| Compound | Symmetry | System | Method | Result | expt. |
|---|---|---|---|---|---|
| galena (PbS) | Fm-3m | -1.2% uniaxial strain along [001] | PET-OMat-S (machine-learned potential) | lowest optical phonon at the zone centre (negative if imaginary) 39.86 cm⁻¹ | - |
| AgInSe2 | P4/nmm | -3% biaxial strain in the (001) plane | DFT (PBEsol) | strain normal to the (001) plane 8.143 % | - |
| hexagonal SiP2O7 | No. 176 | input structure in space group P63/m | DFT (PBEsol) | volume 11.7 Å³/atom | SiP2O7 (P21/c): volume = 10.88 Å³/atom (diffraction) |
| tetragonal ordered ZrGe0.5Si0.5O4 | No. 82 | uniaxial strain ∥ [001]: -3.6% | rigid-ion Morse (force field) | energy relative to the unstrained cell 16.13 meV/atom; uniaxial stress, positive in tension -14.63 GPa | - |
| monoclinic Fe3CoB4 (iron cobalt boride) | No. 6 | - | DFT (PBE) | net magnetic moment 0.43 μB/atom | - |
| Ge2PBr | - | ultrathin sheet, uniaxial ε = +1.2% along the shortest lattice translation | DFT-LDA | electron affinity 4.78 eV | - |
| orthorhombic KLaSn2O6 (potassium lanthanum tin oxide) | No. 38 | under biaxial strain of -2% in the (010) plane | PET-OMat-S (machine-learned potential) | energy relative to the unstrained cell 10.26 meV/atom; mean in-plane stress, positive in tension -6.119 GPa | - |
| trigonal ordered Hf0.5Zr1.5RuN3 | No. 164 | - | MACE-MPA-0 (machine-learned potential) | formation energy -0.79 eV/atom | - |
| tetragonal Hf2ZrSnSe8 (hafnium zirconium tin selenide) | No. 121 | - | mBJ | mean electron effective mass 0.66 m_e | - |
| monoclinic TaVF (tantalum vanadium fluoride) | No. 8 | - | DFT-LDA | shortest distance from V to its first shell of neighbours 2.031 Å; longest distance from V to its first shell of neighbours 2.169 Å | - |
| Cr2O3 | R-3c | -0.5% biaxial strain in the (0001) plane | DFT (PBEsol) | largest spin moment on one atom 2.418 μB; energy relative to the unstrained cell 0.426 meV/atom; mean in-plane stress, positive in tension -1.192 GPa | unstrained Cr2O3 (R-3c): ordered moment = 2.8 μB (for Cr, 4.2 K) |
| Fe3SnSi | R3m | +2% biaxial strain in the (0001) plane, other dimensions held | DFT (PBE) | mean distance to the nearest neighbour 2.495 Å; shortest distance from Si to its first shell of neighbours 2.464 Å; longest distance from Si to its first shell of neighbours 2.622 Å | - |
| hexagonal NbMoN2 (niobium molybdenum nitride) | No. 187 | - | PET-OMat-S (machine-learned potential) | formation energy -0.70 eV/atom | - |
| hexagonal PtWSi (platinum tungsten silicide) | No. 189 | at a pressure of 3 GPa | DFT (PBEsol) | volume 14.4 Å³/atom | - |
| hexagonal LiO | No. 194 | uniaxial strain ∥ [11-20]: +1% | DFT (PBE) | mean electron effective mass 0.92 m_e | - |
| monoclinic HfSnS4 (hafnium tin sulfide) | No. 15 | - | DFT (PBE) | volume 25.3 Å³/atom | - |